GGA-PBEsol run on ZrIrGe (zirconium iridium germanide) (space group P-6m2) finished: computed band gap = 0.00 eV; vs experiment: ZrIrGe (Pnma): band gap 0 eV (a metal, no gap)
GFN1-xTB (tight binding) run on ordered GaP0.5As0.5 (space group P3m1) finished: average volume per atom = 23.2 A^3/atom
rVV10 run on N2S3O2 (space group C2/c), under 6 GPa pressure finished: softest optical mode frequency at q = 0 (negative if unstable) = 57.76 1/cm
r²SCAN run on cubic MgO2, (001) in-plane biaxial strain of -1% finished: total energy per atom referenced to zero strain = 1.816 meV/atom, average in-plane normal stress (+ tensile, − compressive) = -3.146 GPa
r²SCAN run on Cd2HgSTe2 (space group Cm) finished: average distance from the Hg site to its first coordination shell = 2.588 Å
LDA run on intermetallic NiAg3In2 (space group P2/m) finished: average volume per atom = 16.7 A^3/atom
r²SCAN run on SrAg2InGe (strontium silver indium germanide) (space group Imm2) finished: average volume per atom = 23.4 A^3/atom
rev-vdW-DF2 run on 2H-WS2, [11-20], [0001] shear strain component = +3.38% (remark: without LO-TO splitting) finished: highest optical phonon frequency at Γ = 433 1/cm; vs experiment: unstrained WS2 (P63/mmc): highest zone-centre phonon 438.3 cm⁻¹ (powder, 300 K, infrared reflectance)
HSE run on Hf2MoAu (space group Fm-3m) finished: D(E) averaged from about 0.2 eV below to about 0.2 eV above E_F = 0.685 states/eV per atom, mean magnitude of the group velocity on the Fermi surface = 4.779 10⁵ m/s, isotropic shear modulus μ (Hill approximation) = 64.87 GPa, Young's modulus E in the Hill approximation = 172.2 GPa, elastic stiffness constant C11 = 237.0 GPa, elastic stiffness constant C12 = 131.4 GPa
LDA run on ordered In0.75Ga0.25 (space group Pm-3m) (remark: without LO-TO splitting) finished: highest optical phonon frequency at Γ = 127 1/cm
GGA-PBEsol run on SrYO4 (strontium yttrium oxide) (space group Cm) finished: formation energy = -2.40 eV per atom
GGA-PBEsol run on LiSbSe2 (space group R-3m) finished: bulk modulus = 43 GPa
r²SCAN run on AlGe (aluminum germanide) (space group P-1) finished: formation energy = 0.05 eV per atom
HSEsol run on NaHSe (space group I4mm) finished: computed band gap = 2.96 eV
SCAN run on NaBa2SbO (space group P4/mmm) (remark: doubtful: the gap is so narrow that the bands may be crossed or inverted) finished: computed direct band gap = 0.141 eV
PET-OMAD-S (machine-learned potential) run on TaNbAsBi (space group Pmm2) finished: bulk modulus = 141 GPa
LDA run on LaSF (space group P-6m2) finished: average volume per atom = 18.7 A^3/atom; vs experiment: LaSF (P4/nmm): volume 18.96 Å³/atom (diffraction)
r²SCAN run on Mg3N2 (space group R-3c), -0.5% uniaxial strain along [0001] finished: length of lattice vector a = 5.383 Å, lattice parameter c = 14.18 Å, crystallographic density D_x = 2.826 g/cc, ⟨d_NN⟩ = 2.085 Å, minimum distance from Mg to its nearest neighbors = 2.085 Å, longest Mg–X distance (X = first-shell neighbor) = 2.194 Å; vs experiment: unstrained Mg3N2 (Mn2O3 type, Ia-3): density 2.712 g/cm³
OFR2 run on intermetallic Mg2Zr2Hg (space group I4/mmm) finished: formation energy = -0.09 eV per atom
r²SCAN run on Cs2Al2P2S (space group C2/m) finished: effective mass of electrons = 0.40 m_e
GGA-PBEsol run on VIr3 (space group Pm-3m) finished: D(E) averaged from about 0.2 eV below to about 0.2 eV above E_F = 0.563 states/eV per atom, mean magnitude of the group velocity on the Fermi surface = 4.709 10⁵ m/s, directionally averaged bare plasma frequency = 5.555 eV, direction-averaged ρλ = 10.37 10⁻¹⁶ Ω m², relative energy E_rel (reference: P63/mmc structure) = 24.58 meV/atom
PET-OMAD-S (machine-learned potential) run on Zr2MgIn (space group Cmmm) finished: formation energy = -0.19 eV per atom
HSE run on KAgO2 (potassium silver oxide) (space group C2/c) finished: average volume per atom = 20.1 A^3/atom
optB88-vdW run on Sr2RuGaN (strontium ruthenium gallium nitride) (space group P4/mmm) finished: D(E) averaged from about 0.2 eV below to about 0.2 eV above E_F = 0.444 states/eV per atom
LDA run on Mg2SrWO6 (space group C2/m) finished: average volume per atom = 13.0 A^3/atom
HSE run on intermetallic Ti2Sn (space group P63/mmc), (0001) in-plane biaxial strain of +3% (remark: without LO-TO splitting) finished: highest optical phonon frequency at Γ = 302 1/cm
HSE run on Sc2S2Te (space group Immm), (100) in-plane biaxial strain of +3% finished: computed direct band gap = 2.149 eV
GGA-PBEsol run on intermetallic Sc4Co (space group I4/m), (100) in-plane biaxial strain of +0.5% finished: softest optical mode frequency at q = 0 (negative if unstable) = 83.80 1/cm
PET-MAD-S 1.6 (machine-learned potential) run on ordered Mg0.5Zn0.5S0.5Se0.5 (space group Pmm2) finished: average volume per atom = 22.7 A^3/atom
GGA-PBEsol run on intermetallic TaCu3 (space group I4/mmm), in the unit cell of TaNi3 finished: D(E) averaged from about 0.2 eV below to about 0.2 eV above E_F = 0.637 states/eV per atom, mean magnitude of the group velocity on the Fermi surface = 3.598 10⁵ m/s
rVV10 run on In2GeF4 (space group I4/mmm) finished: elastic stiffness constant C13 = 17.79 GPa, elastic stiffness constant C33 = 33.55 GPa, elastic stiffness constant C44 = 15.64 GPa, Poisson's ratio ν_H in the Hill approximation = 0.283, speed of sound (longitudinal, polycrystalline) = 3.241 km s⁻¹, v_t (polycrystal) = 1.783 km s⁻¹
GGA-PBEsol run on B3 BeS, (111) in-plane biaxial strain of +2% finished: total energy per atom referenced to zero strain = 7.412 meV/atom, average in-plane normal stress (+ tensile, − compressive) = 4.325 GPa